First-principles data

With r2SCAN meta-GGA, we obtain for the (111) surface plane of monoclinic Pd5Se [C2/m, No. 12] a r²SCAN ΔE_ads(H) of -0.69 eV, a r²SCAN ΔE_ads(S) of -1.70 eV and a difference in adsorption energies (H minus S) at the r²SCAN level of 1.01 eV.

Calculations on tetragonal ordered Mg0.5Hg0.5S [P-4m2, No. 115] with r2SCAN meta-GGA yield an ion-clamped dielectric constant (r²SCAN) of 5.64.

Calculations on rhombohedral SrTiB2O6 [R-3, No. 148] with HSE06 hybrid DFT yield a computed energy gap of 4.83 eV.

Measurements on V2O3 (C2/c) find an ordered moment of 1.2 μB (for V, neutron diffraction). With r2SCAN+U, we obtain for orthorhombic V2O3 [Ibca, No. 73] (remark: the magnetic order is undecided) a maximum local moment m_max of 1.54 μ_B, a magnetisation μ_0M of 0.00 T and a ferromagnetic stabilization energy relative to the lowest competing magnetic order of -1 meV per magnetic atom.

With DFT-LDA, we obtain for the (101) surface plane of orthorhombic Al4Ag4Sc3 [Immm, No. 71] a work function Φ of 3.51 eV.

Calculations on La6IrO12 [R-3] with HSE06 hybrid DFT yield a computed minimum direct band gap of 2.28 eV and a bandgap calculated with spin–orbit coupling (SOC) of 2.06 eV.

Calculations on a neutral Se vacancy in HgGa4As4Se [R3m] (Se-rich) with r2SCAN+rVV10 yield an E_f of 1.47 eV.

With r2SCAN+rVV10, we obtain for monoclinic TaMn2Se6 [C2/m, No. 12] a V/N of 21.9 Å^3/atom.

With RPBE, we obtain for the (100) surface plane of NaCl-type HoP a RPBE adsorption energy of N of 1.25 eV.

With r2SCAN meta-GGA, we obtain for triclinic V40C16Cl [P1, No. 1] (ISPIN = 1) a V/N of 10.6 Å^3/atom.

With r2SCAN meta-GGA, we obtain for the (10-12) surface of Ti2Ni3Si [P63/mmc] (slab: large) a r²SCAN ΔE_ads(O) of -1.757 eV.

With r2SCAN+D4, we obtain for trigonal ScBi7Ge8Te20 [P3m1, No. 156] a theoretical density of 6.84 g/cm3 and an E_hull (compound itself excluded from the hull) of 46 meV atom⁻¹.

With RPBE, we obtain for the (011) surface plane of monoclinic Mo5SnO8 [P21/c, No. 14] a RPBE adsorption energy of H of -0.11 eV.

In experiments on NiSi (Pnma), the density is 5.92 g/cm³ (orthorhombic, theoretical density). With DFT-LDA, we obtain for MnP-type NiSi [Pnma, No. 62] a theoretical density of 6.26 g/cm3, an E_hull (compound itself excluded from the hull) of -42 meV atom⁻¹ and a DOS(E_F) of 0.24 per eV per atom.

Calculations on ThNb2O7 [Cmcm] with r2SCAN meta-GGA yield a theoretical density of 6.54 g/cm3, an E_hull (compound itself excluded from the hull) of 13 meV atom⁻¹ and a cohesive energy of 7.15 eV/atom.

With r2SCAN meta-GGA, we obtain for the (130) surface plane of orthorhombic Sc2YO4 [Cmcm, No. 63] (remark: on (130), next to Sc) a DFT-r2SCAN reaction barrier for H2 dissociation from the adsorbed molecular precursor of 0.11 eV and a r2SCAN transition-state energy for H2 dissociation of -0.01 eV.

With DD-r2SCANH with spin-orbit coupling, we obtain for monoclinic W2CuYO8 [P2/c, No. 13] a computed energy gap of 2.68 eV.

Calculations on Tm2AgIn [P4/mmm] with r2SCAN meta-GGA yield a formation energy of -0.48 eV/atom.

Calculations on the (11-1) surface of Sr2RuTaO6 [C2/m] with r2SCAN meta-GGA yield an E_surf of 1.34 J/m^2.

Calculations on hexagonal Ga2Ta [P63/mmc, No. 194] with r2SCAN meta-GGA yield a magnetic moment per atom of 0.00 μB/atom.

With RPBE, we obtain for the (001) surface of FeC3O3S [P-1] a RPBE adsorption energy of CH3 of 1.39 eV.

With r2SCAN+U ΔSCF, scaled to measurement, we obtain for monoclinic AlBaNaH6 [P21/c, No. 14] (remark: in a strongly distorted host) an estimated lowest 4f→5d absorption energy of Ce³⁺ of 3.25 eV.

Calculations on CuNiV4O12 [C2] with HSE06 hybrid DFT yield a formation energy of -2.12 eV/atom.

Calculations on cubic In31AgP32 [P-43m, No. 215] with r2SCAN+rVV10 yield a modulus of rigidity of 24 GPa and a Young modulus of 65 GPa.